DFT results

At the DFT-HSE06 level, TiSn₈GeO₂₀ [Cmm2] shows a computed band gap of 3.05 eV. According to DFT-HSE06, Cu₃VTe₃Se [R3m] has a computed band gap of 1.20 eV. At the DFT-HSE06 level, AgGa2AsSe2 [I-4m2] shows a computed band gap of 0.92 eV. According to DFT-HSE06, ordered Ga₀.₁₂₅Al₀.₈₇₅P [F4̄3m] has a computed band gap of 2.28 eV. According to DFT-HSE06, Sb₃AsS₆ [Pmc2₁] has a computed band gap of 1.44 eV. At the rev-vdW-DF2 level, Cs2ZrCl4F2 [C2/m] shows a computed band gap of 3.69 eV. At the DFT-HSE06 level, ordered Mg₀.₅Zn₀.₅O [P3m1] shows a computed band gap of 3.53 eV. When Mg0.5Zn0.5O (alloy, P63mc) is measured, the band gap is 4.5 eV (film). At the DD-r²SCANH with spin-orbit coupling level, M'-type yttrium tantalate shows a computed band gap of 6.62 eV. Measurements on it find an optical gap of 5.1 eV (at an unstated temperature, from absorption and luminescence, on a powder). According to r²SCAN+rVV10, tetradymite-type Bi₂Te₂Se [R3̄m] has a computed band gap of 0.54 eV. Experiment gives it a band gap of 0.3 eV (n-type). At the DD-RSH-CAM with spin-orbit coupling level, YTOS (Y₂Ti₂O₅S₂) [I4/mmm] shows a computed band gap of 2.63 eV. As measured, it has a band gap of 1.9 eV (Ruddlesden-Popper type layered perovskite, tetragonal, powder, UV-vis diffuse reflectance spectroscopy). At the r²SCAN0 level, GaSiO₃ [I4₁/a] shows a computed band gap of 5.29 eV. At the DFT-HSE06 level, As₂TeSe₂ [C2/m] shows a computed band gap of 1.00 eV. Measurements on As2TeSe2 (amorphous) find an optical gap of 1.0 eV (298 K, glass; edge at 15% transmission, 0.178 cm thick (absorption about 8 cm-1), optical transmission). At the r²SCAN+rVV10 level, Y₃Se₂S [Immm] shows a computed band gap of 0.00 eV. According to DFT-HSE06, spinel magnesium orthosilicate has a computed band gap of 6.99 eV. Experiment gives Mg2SiO4 (forsterite, Pnma) a band gap of 8.8 eV (298 K, approximate value). At the DFT-r2SCAN level, AgGe₂As₃ [Cc] shows a computed band gap of 0.00 eV. According to DFT-HSE06, CaMgF4 [Cmc21] has a computed band gap of 9.16 eV. According to r²SCANh, Ba₃Hf₂O₇ [I4/mmm] has a computed band gap of 5.02 eV. At the DFT-HSE06 level, LuMoO₄ [C2/c] shows a computed band gap of 1.46 eV. At the r²SCAN+rVV10 level, Nb₂AlB₆ [P6/mmm] shows a computed band gap of 0.00 eV. According to DFT-HSE06, yttrium scandate (YScO₃) [Ibca] has a computed band gap of 5.62 eV. Experiment gives YScO3 (phase not stated) a band gap of 5.8 eV (film, co-sputtered on Ge). At the DFT-HSE06 level, Cu2Ga2Te3S [C2] shows a computed band gap of 1.45 eV. At the DFT-HSE06 level, Lu2Ge2O7 [C2/m] shows a computed band gap of 5.74 eV. At the DFT-HSE06 level, Ag₂GeTe₂Se [Cmc2₁] shows a computed band gap of 0.59 eV. At the G0W0 with spin-orbit coupling level, Ga2Ge2O7 [C2/c] shows a computed band gap of 5.73 eV.